First-principles data

Q: What does r2SCAN+rVV10 give for Ge<sub>2</sub>MoO<sub>7</sub> (space group P2<sub>1</sub>/c, no. 14)?
A: The calculated smallest direct band-gap energy E<sub>g</sub>,dir is 1.29 eV.

Task: estimate the HSE06 result for MgVO2 (space group R-3m).
Answer: V/N 9.6 Å^3/atom

Q: What does r²SCAN give for LiNiGa<sub>2</sub> (space group Fm-3m, no. 225)?
A: The volumetric mass density is 6.84 g cm⁻³, the cohesion energy is 3.36 eV per atom and the N(E<sub>F</sub>) is 0.23 per eV per atom.

Q: What does HSE06 give for SrYMgZr2N5 (space group P3m1)?
A: The calculated smallest direct band-gap energy E<sub>g</sub>,dir is 1.94 eV.

Q: What does r²SCAN give for CuBO<sub>3</sub> (space group R-3c, no. 167)?
A: The shear modulus of elasticity is 103 GPa and the Young modulus is 261 GPa.

Q: What does r²SCAN give for InTa<sub>2</sub>N<sub>2</sub> (space group P3m1, no. 156)?
A: The highest magnetic moment on any atom is 0.12 μ_B, the saturation magnetisation μ_0M_s is 0.09 T and the unsigned degree of spin polarisation at E<sub>F</sub> is 67 %.

Task: estimate the r2SCAN+U result for SrCu2PdO4 (space group Ama2).
Answer: ΔH<sub>f</sub> -1.36 eV per atom

Task: estimate the r²SCAN result for Nb2S3 (space group P21/m) (remark: the magnetic order is undecided).
Answer: highest magnetic moment on any atom 0.09 μ_B, saturation magnetisation μ_0M_s 0.02 T, unsigned degree of spin polarisation at E<sub>F</sub> 34 % and energy change from FM to the most stable non-FM ordering 1 meV per magnetic atom

Task: estimate the r²SCAN result for YMnGe (space group P4/nmm, no. 129).
Answer: magnetic moment per atom 0.00 Bohr magnetons per atom

Q: What does r2SCAN+rVV10 give for BiPd<sub>2</sub>ZrS<sub>6</sub> (space group P-3m1, no. 164)?
A: The ΔH<sub>f</sub> is -0.67 eV per atom.

Q: What does r2SCAN+rVV10 give for SnGe<sub>2</sub>Sb (space group Imma, no. 74)?
A: The volumetric mass density is 5.57 g cm⁻³, the energy above the convex hull of competing phases is 64 meV/atom, the cohesion energy is 3.54 eV per atom and the N(E<sub>F</sub>) is 0.03 per eV per atom.

Task: estimate the HSE06 result for Mg<sub>3</sub>SbN (space group P6<sub>3</sub>/mmc, no. 194).
Answer: calculated band gap 0.45 eV
When Mg3SbN (Pm-3m) is measured, the smallest direct gap is 1.3 eV (film, 295 K, optical absorption onset).

Task: estimate the r²SCAN result for Fe5Pt2 (space group R-3m).
Answer: magnetic moment per atom 2.28 Bohr magnetons per atom

Task: estimate the r²SCAN result for MgAu (space group I41/amd).
Answer: incompressibility 97 GPa

Q: What does r²SCAN give for the (01-12) face of NiZnP<sub>2</sub> (space group P-3m1, no. 164) (spin polarization neglected)?
A: The work function is 4.76 eV.

Q: What does r2SCAN+U give for PrCuO<sub>3</sub> (space group Imma, no. 74)?
A: The V/N is 11.4 Å^3/atom.